Computed values

Cu1 O1 (space group P42/mmc); DFT (LDA); mean density of states in a window of roughly ±0.2 eV centred on EF 0.531 states/eV per atom; average electron speed at the Fermi level 3.128 10⁵ m/s
Co3 Fe1 (space group Cmmm); MACE-MPA-0 (machine-learned potential); formation enthalpy 0.03 eV per atom
CaAl2Si2 (space group P-3m1), on the lattice of SrAl2Si2; vdW-DF-C09; computed energy gap 0.00 eV [expt.: unstrained CaAl2Si2 (CaAl2Si2 type, P-3m1): band gap = 0 eV (a metal, no gap)]
TiW (space group P21/m), +1.5% biaxial strain in the (001) plane; DFT (LDA); volume per atom 15.6 Å^3/atom
Ge1 I4 (space group P-43m); rev-vdW-DF2; wavenumber of the lowest-lying optical phonon at the Brillouin zone centre (negative if imaginary) 43.97 cm⁻¹
Bi1 Nb1 (space group I41md), +1.6% biaxial strain in the (001) plane, other dimensions held; DFT (LDA); computed energy gap 0.00 eV
Ba4 O5 Pb1 (space group I4/mmm); DFT-HSE06; computed minimum direct band gap 1.918 eV
Nb1 O4 V1 (space group Pc), -0.8% biaxial strain in the (001) plane; CHGNet 0.3.0 (machine-learned potential); strain energy 0.907 meV per atom; mean biaxial stress (tension positive) -1.603 GPa
Na1 Ni2 (space group Fd-3m); DFT-PBEsol; B0 99 GPa
O6 Ru1 Sr2 Zr1 (space group I4/m), -4.5% biaxial strain in the (001) plane, other dimensions held; DFT-r2SCAN; net spin moment 0.20 Bohr magnetons per atom
C1 Si9 (space group R3m); PET-OMAD-S (machine-learned potential); B0 97 GPa
La1 Na1 O6 Ti2 (space group Pmm2); DFT (LDA); B0 206 GPa
FeVO4 (space group Cmcm), +2.25% shear strain between [010] and [001]; DFT (LDA); maximum spin magnetic moment on a single atom 3.607 μ_B; strain energy -1.137 meV per atom; shearing stress (τ) 1.320 GPa [expt.: unstrained FeVO4 (P-1): ordered moment = 4.51 μB (for Fe, the largest of three sites, along the ellipse's major axis, at 2 K, by neutron diffraction)]
thortveitite-type Mn2P2O7 (space group C2/m), +0.5% biaxial strain in the (100) plane; DFT-HSE06; net spin moment 0.91 Bohr magnetons per atom
Co1 Ru1 Si4 (space group R-3m); DFT-PBE; mean density of states in a window of roughly ±0.2 eV centred on EF 0.328 states/eV per atom
F6 K3 Mo1 (space group Fm-3m), at 10 GPa; DFT-PBEsol; unit-cell parameter a 8.494 angstrom; mass density 3.546 g/cc; mean distance to the closest neighbouring atom 2.216 angstrom; minimum distance from F to its nearest neighbors 1.983 angstrom; d_max from F to its first coordination shell 1.983 angstrom; change in cell volume -15.20 % [expt.: F6 K3 Mo1 ((NH4)3FeF6 type, Fm-3m) at ambient pressure: a = 8.784 Å (single crystal, X-ray diffraction), density = 3.23 g/cm³]
Ge4 Ni3 Pt1 (space group R3); DFT-r2SCAN; computed energy gap 0.00 eV
HgO (space group F-43m); PW91; B0 82 GPa [expt.: HgO (Pnma): bulk modulus = 44 GPa (powder, high-pressure X-ray diffraction)]
Pt1 S4 Ta1 (space group P2/m), at 1.5 GPa; DFT-r2SCAN; mean density of states in a window of roughly ±0.2 eV centred on EF 0.534 states/eV per atom
Co2 Ni1 (space group P-3m1); DFT-r2SCAN; formation enthalpy 0.00 eV per atom
K1 La1 O6 Sn2 (space group Fm-3m); MACE-MPA-0+D3(BJ) (machine-learned potential); volume per atom 13.4 Å^3/atom
Ga3Al2Sb5 (space group R3m); DFT-PBE; unit-cell parameter a 4.402 angstrom; unit-cell edge length c 53.84 angstrom; mass density 4.809 g/cc; mean distance to the closest neighbouring atom 2.693 angstrom; minimum distance from Ga to its nearest neighbors 2.688 angstrom; d_max from Ga to its first coordination shell 2.696 angstrom
Ba1 Pb1 Pt1 (space group P-6m2); DFT-PBE (remark: without LO-TO splitting); top zone-centre optical mode 123 cm⁻¹
Al1 Ni6 Ru1 (space group P4/mmm); DFT-PBEsol; mean density of states in a window of roughly ±0.2 eV centred on EF 1.207 states/eV per atom; spin polarisation near the Fermi level -13.97 %; maximum spin magnetic moment on a single atom 1.037 μ_B